Formula; Symmetry; System; expt.; Method; Remark; Result
SiSe2; No. 20; -; SiSe2 (Ibam): volume 28.25 Å³/atom (diffraction); r2SCAN+D3(BJ); -; average volume per atom 27.8 Å³/atom
AlIrFeHf; No. 216; using the HfFeIrIn cell parameters; -; DFT-PBEsol; -; highest spin moment of any atom 0.000 μ_B
Ta2Zr; No. 227; -; -; DFT-PBEsol; -; ΔEf 0.08 eV per atom
Li3Fr2Br5; No. 12; -; -; DFT-r2SCAN; -; effective mass of electrons 0.35 m₀
Cd2ZnO3; No. 9; -; -; optB86b-vdW; -; calculated VBM–CBM gap 0.00 eV
GaAl3As3Bi; No. 160; -; -; DFT-r2SCAN; -; effective mass of electrons 0.11 m₀
α-Sn; Fd-3m; +1.6% uniaxial strain along [001]; -; PET-OMat-S (machine-learned potential); -; "strain energy Es 0.862 meV per atom; uniaxial stress σ (positive in tension) 0.463 GPa"
Cu3AgPd2; No. 123; -; -; DFT-r2SCAN; -; average volume per atom 13.6 Å³/atom
Ag2UO4; I4/mmm; -; -; MACE-MPA-0 (machine-learned potential); without LO-TO splitting; highest Γ-point phonon frequency 657 cm^-1
Pb2HfGeO8; No. 47; -; -; DFT-PBEsol; without LO-TO splitting; highest Γ-point phonon frequency 758 cm^-1
AlLuMgO4; No. 74; -; -; r2SCAN+D3(BJ); -; ΔEf -3.29 eV per atom
NaCl-type GaN; -; (110)-plane biaxial strain: +1.5%; unstrained GaN (P63mc): volume 11.52 Å³/atom (diffraction); GFN1-xTB (tight binding); -; average volume per atom 11.2 Å³/atom
BC8 Si; -; -; band gap 0.03 eV (BC8, direct); DFT-PBEsol; -; calculated VBM–CBM gap 0.00 eV
MgB2GeN4; No. 121; under uniaxial strain of -1.2% in the [100] direction; -; MACE-MPA-0 (machine-learned potential); -; average volume per atom 8.6 Å³/atom
InBaSiF; No. 129; -; -; DFT-r2SCAN; -; minimum optical phonon frequency ω_min at the Γ point (imaginary modes negative) 56.74 cm^-1
Cd2NF; No. 141; -; -; PBEsol+U; -; DOS within ~0.2 eV of EF 0.105 states/eV per atom